DFT results

* Sr5ZnO6 [C2/m, monoclinic]: DFT-HSE06 calculated band gap 4.24 eV
* Na2Te5 [C2/m, monoclinic]: DFT-PBEsol lowest optical phonon at the zone centre (negative if imaginary) 17.39 cm⁻¹
* Mg4ZnCu3 [P4/mmm, tetragonal]: DFT-PBEsol bulk modulus 71 GPa
* Pb2HfSnO6 [Imm2, orthorhombic]: PBEsol+U mean electronic relative permittivity 5.615, long-wavelength refractive index (mean over directions) 2.369
* MgLaSc2Pt2 [C2/m]: DFT-PBEsol volume 21.2 Å³/atom
* LiZrPtGa [F-43m], +3% biaxial strain in the (001) plane: PBEsol on HSE06 bands + spin-orbit coupling electron mobility at 300 K (mean over directions) 15.77 cm²/(V s), electron mobility at 300 K (in the strained plane, on average) 16.56 cm²/(V s), electron mobility at 300 K (normal to the strained plane) 14.19 cm²/(V s)
* CdZn4Se2Te3 [R3m, rhombohedral]: DFT-HSE06 calculated smallest direct gap 1.525 eV
* 2H-YCuO2 [P63/mmc], +1% biaxial strain in the (0001) plane, other dimensions held: TM energy relative to the unstrained cell 1.834 meV/atom, mean in-plane stress, positive in tension 2.468 GPa
* CaTiF5 [C2/c, monoclinic]: DFT-HSE06 volume 15.1 Å³/atom; vs lab value: volume 14.94 Å³/atom (293 K, diffraction)
* YInO3 (yttrium indate) [Pnma, orthorhombic]: r2SCAN+D3(BJ)-ATM volume 12.8 Å³/atom; vs lab value: YInO3 (P63cm): volume 13.86 Å³/atom (diffraction)
* Hf4SiC2P [P-6m2]: DFT-PBEsol bulk modulus 181 GPa
* ordered In0.8Ga0.2P [I-4, tetragonal]: DFT-r2SCAN lowest optical phonon at the zone centre (negative if imaginary) 80.24 cm⁻¹
* NiAs-type MgTe [P63/mmc], -1.5% biaxial strain in the (11-20) plane: TASK calculated smallest direct gap 4.188 eV; vs lab value: unstrained MgTe (F-43m): band gap 3.5 eV (quoted in the Experimental column of Table 1)
* CuSi2P3 [Imm2]: PET-OMat-S+D3(BJ) (machine-learned potential) bulk modulus 102 GPa
* LiTlZrF6 [P312], +3% biaxial strain in the (0001) plane: DFT-r2SCAN lattice constant a 5.577 Å, lattice constant c 5.848 Å, density 4.391 g/cm³, mean distance to the nearest neighbour 2.118 Å, shortest distance from F to its first shell of neighbours 2.021 Å, longest distance from F to its first shell of neighbours 2.094 Å
* TiSiO4 (titanium orthosilicate) [I-4m2, tetragonal]: DFT-r2SCAN density 1.887 g/cm³, mean distance to the nearest neighbour 1.649 Å, lattice constant a 5.585 Å, lattice constant c 7.896 Å, mean distance from the Ti site to its 4 nearest neighbours 1.801 Å